Computed values

r2SCAN meta-GGA run on (001)-oriented Na3AlH6 surface (No. 14), H termination above 2 Na, from the bulk band edges finished: E_vac − E_CBM = 1.13 eV
r²SCAN+rVV10 run on (100)-oriented wurtz-stannite AgCd2GaSe4 surface, AgGaSe2 termination above Se, from the bulk band edges finished: E_vac − E_CBM = 4.82 eV
HSE06 hybrid DFT run on (11-20)-oriented ordered In1.5Al0.5O3 surface (No. 148), a half layer of O termination above In and 2 O, from the bulk band edges finished: E_vac − E_CBM = 4.21 eV
HSE06 hybrid DFT run on (101)-oriented ordered GeTe0.2Se0.8 surface (No. 12), Ge5TeSe4 termination above Ge5TeSe4, from the bulk band edges finished: E_vac − E_CBM = 3.68 eV
r²SCAN+U+rVV10 run on (001)-oriented CoSb2S2O4F12 surface (No. 2), F termination above F and O, from the bulk band edges finished: E_vac − E_CBM = 5.26 eV
HSE06 hybrid DFT run on (010)-oriented β-SnSe surface, Sn termination above Se, from the bulk band edges finished: E_vac − E_CBM = 3.86 eV; vs experimental value: SnSe (orthorhombic (GeS-type, Pnma)): electron affinity 4.03 eV ((100) face, photoemission plus optical absorption)
HSE06 hybrid DFT run on (10-10)-oriented wurtzite BAs surface (No. 186), BAs termination above BAs, from the bulk band edges finished: E_vac − E_CBM = 3.11 eV
r²SCAN+rVV10 run on (001)-oriented Bi4(P2Se6)3 surface (No. 2), Se termination above Se and 3 Se, from the bulk band edges finished: E_vac − E_CBM = 4.21 eV